Simulation summary

Compound; Symmetry; Functional; Bulk modulus [GPa]; experiment
Sn3Ge12C; P3m1; MACE-MPA-0 (machine-learned potential); 61; -
TiFe3In2; P4/mmm; PET-OMat-S (machine-learned potential); 76; -
RuCo₂PdNi₄; Pmmm, No. 47; MACE-MPA-0 (machine-learned potential); 203; -
AgNi₄Sn; F4̄3m, No. 216; DFT (PBEsol); 167; -
MnAgF₆; R3̄, No. 148; SevenNet-l3i5 (machine-learned potential); 23; -
HfZrS₂Se₂; Cm, No. 8; r²SCAN+rVV10; 36; -
HgAlGaSe₂Te₂; C2, No. 5; MACE-MPA-0+D3(BJ) (machine-learned potential); 37; -
Ni2CuIn2; P3m1; DFT (PBEsol); 123; -
W₇Ni; Im3̄m, No. 229; EAM (force field); 268; -
Cs4Cu4Tl4BiSb3; R3m; PET-OMat-S (machine-learned potential); 21; -
Ca₂In₃MnS₈; R3̄m, No. 166; SevenNet-l3i5 (machine-learned potential); 56; -
Ti2Sb2TeSe; Imm2; PET-OMat-S (machine-learned potential); 69; -
La₂Zr₂O₇; C2/m, No. 12; DFT (r2SCAN); 97; La2Zr2O7 (Fd-3m): bulk modulus 168 GPa (powder, synchrotron XRD in a diamond anvil cell)
Nb₄W₂CoCu; R3̄m, No. 166; DFT (PBEsol); 216; -
NaSrSb; P6₃/mmc, No. 194; DFT (PBEsol); 30; -
Lu₄Sc₂RhO₁₂; P1, No. 1; MACE-MPA-0 (machine-learned potential); 140; -